DFT results

According to DFT (r2SCAN), InScN₂ [P4/mmm] (remark: without LO-TO splitting) has a top optical phonon of 523 cm-1.

At the PET-OMat-S (machine-learned potential) level, rocksalt YS [Fm3̄m] (uniaxial [110] strain of +1%) (remark: without LO-TO splitting) shows a top optical phonon of 282 cm-1.

At the DFT-PBEsol level, L12 Ir₃Nb (lattice fixed to that of HfIr₃) (remark: without LO-TO splitting) shows a top optical phonon of 154 cm-1.

In experiments on LiC (Immm) at ambient pressure, the highest zone-centre phonon is 1872 cm⁻¹ (powder, Raman at room temperature). According to DFT-PBEsol, LiC [Immm] (external pressure of 8 GPa) (remark: without LO-TO splitting) has a top optical phonon of 1918 cm-1.

According to DFT (r2SCAN), ZrHfN2 [P-6m2] (remark: without LO-TO splitting) has a top optical phonon of 637 cm-1.

Experimentally, unstrained NbC (Fm-3m) has a zone-centre TO phonon of 17 THz (zone-centre optical mode, TO and LO not distinguished). According to PET-OMat-S (machine-learned potential), rock-salt NbC [Fm-3m] (+0.8% biaxial strain in the (111) plane) (remark: without LO-TO splitting) has a top optical phonon of 473 cm-1.

According to DFT-PBEsol, MoZrN₂ [P6̄m2] (remark: without LO-TO splitting) has a top optical phonon of 542 cm-1.

According to PET-MAD-S 1.6+D3(BJ) (machine-learned potential), TiSiC₂ [R3m] (remark: without LO-TO splitting) has a top optical phonon of 799 cm-1.

At the DFT-PBEsol level, L12 HfAl3 [Pm-3m] (remark: without LO-TO splitting) shows a top optical phonon of 320 cm-1.

Experimentally, Si0.5Ge0.5 (diamond-type random alloy, Fd-3m) has a highest zone-centre phonon of 490 cm⁻¹ (film, 300 K, Raman scattering). At the DFT-PBE level, zincblende SiGe [F4̄3m] (remark: without LO-TO splitting) shows a top optical phonon of 399 cm-1.

At the PET-MAD-S 1.6 (machine-learned potential) level, hexagonal MgB₂ (remark: without LO-TO splitting) shows a top optical phonon of 603 cm-1.

Experiment gives KCl (Fm-3m) a highest zone-centre phonon of 145.4 cm⁻¹. At the DFT-PBEsol level, B1 KCl (remark: without LO-TO splitting) shows a top optical phonon of 139 cm-1.

At the PET-OMAD-S (machine-learned potential) level, HgCdS₂ [P3m1] (remark: without LO-TO splitting) shows a top optical phonon of 289 cm-1.

According to DFT-PBEsol, C15 Al₂Sc (remark: without LO-TO splitting) has a top optical phonon of 474 cm-1.

Experimentally, OsO2 (P42/mnm) at ambient pressure has a highest zone-centre phonon of 725 cm⁻¹ (single crystal, 295 K, Raman). According to DFT-PBEsol, rutile-type OsO₂ (external pressure of 5 GPa) (remark: without LO-TO splitting) has a top optical phonon of 767 cm-1.

According to DFT-PBE, beta-LiPb [Pm-3m] (remark: without LO-TO splitting) has a top optical phonon of 241 cm-1.